Simulation summary

Q: What does HSE06+D3 give for beryllium hydride [Ibam]?
A: The calculated E_gap is 5.42 eV.

Task: estimate the HSE06 result for HfAl₁₀Tl₈Cs₂Ge₉O₄₀ [P1].
Answer: calculated E_gap 4.78 eV

Q: What does r²SCAN+rVV10 give for NbRbSe₃ [P2₁2₁2₁]?
A: The calculated E_gap is 0.60 eV.

Task: estimate the r2SCAN result for ZnBe₆Cu₆ [I4/mmm].
Answer: calculated E_gap 0.00 eV

Q: What does HSE06 give for RuRe₃W₄ [Im3̄m]?
A: The calculated E_gap is 0.00 eV.

Task: estimate the r²SCANh result for Al₈Ba₄O₁₅ [P6₃22].
Answer: calculated E_gap 3.51 eV

Task: estimate the HSE06 result for BaAu2SnTe4 [C2221].
Answer: calculated E_gap 0.98 eV

Q: What does HSE06 give for Tm₁₂CaH₄O₁₁F₁₂ [P3m1] (remark: 4f levels left out)?
A: The calculated E_gap is 2.40 eV.

Task: estimate the HSE06 result for Na5(IO3)4F·2H2O [I4].
Answer: calculated E_gap 4.81 eV

Q: What does HSE06 give for bismuth orthoborate [Cc]?
A: The calculated E_gap is 4.50 eV.

Task: estimate the HSE06 result for PdSnS [P213].
Answer: calculated E_gap 0.35 eV

Task: estimate the r²SCANh result for Sn₂Ga₃Lu₄CsO₁₅ [P3].
Answer: calculated E_gap 4.16 eV

Q: What does HSE06 give for lithium gallate [P4₁2₁2]?
A: The calculated E_gap is 5.12 eV.
When LiGaO2 (orthorhombic, Pna21) is measured, the band gap is 5.6 eV.

Task: estimate the PBE0 result for hafnium oxide [Pc].
Answer: calculated E_gap 6.69 eV
As measured, HfO2 (P21/c) has a band gap of 5.9 eV.

Task: estimate the HSE06 result for Tc₇OsN₄ [P6₃/mmc].
Answer: calculated E_gap 0.00 eV

Task: estimate the r²SCAN+rVV10 result for Na₂Si₃B₁₂ [P4₂/mmc].
Answer: calculated E_gap 0.00 eV